DFT results

Ba$_2$Ca$_6$La$_3$Sr (I4mm), (110) plane strained biaxially by +1.5% | DFT (PBEsol) | mean atomic volume: 43.1 Å^3/atom
Al$_2$Fe$_3$Si (P4/mmm) | r2SCAN meta-GGA | mean atomic volume: 11.5 Å^3/atom
As$_2$CdK$_4$ (R$\bar{3}$m), at a pressure of 2 GPa | LAK | mean atomic volume: 35.4 Å^3/atom [measured: As2CdK4 (R-3m) at ambient pressure: volume = 38.42 Å³/atom (diffraction)]
3R-molybdenum(IV) sulfide (R3m), [0001] axis strained uniaxially by +3% | r²SCAN+D3(BJ) | mean atomic volume: 18.3 Å^3/atom [measured: unstrained MoS2 (R3m): volume = 17.68 Å³/atom (diffraction)]
MgO$_2$Zn (Cmmm), (001) plane strained biaxially by +1.5% | MS1 | mean atomic volume: 12.8 Å^3/atom
cubic trizirconium tetranitride, (110) plane strained biaxially by +1% | DFT (PBEsol) | mean atomic volume: 10.9 Å^3/atom [measured: unstrained Zr3N4 (I-43d): volume = 10.94 Å³/atom (diffraction)]
As$_2$LaRhRu (I$\bar{4}$m2) | HSE06 hybrid DFT | mean atomic volume: 18.9 Å^3/atom
ClSbSe (C2/m), (100) plane strained biaxially by +2% | r²SCAN+rVV10 | mean atomic volume: 28.1 Å^3/atom
AgAuS$_2$ (C2/m), [100] axis strained uniaxially by +1% | r²SCAN+D3(BJ) | mean atomic volume: 20.1 Å^3/atom
Al$_4$Co$_5$Si (P4/mmm) | DFT (PBEsol) | mean atomic volume: 11.1 Å^3/atom
Ir$_2$Rh (I4/mmm) | DFT-LDA | mean atomic volume: 13.7 Å^3/atom
MgN$_4$Th$_2$Zn (Pmm2) | DFT (PBEsol) | mean atomic volume: 15.4 Å^3/atom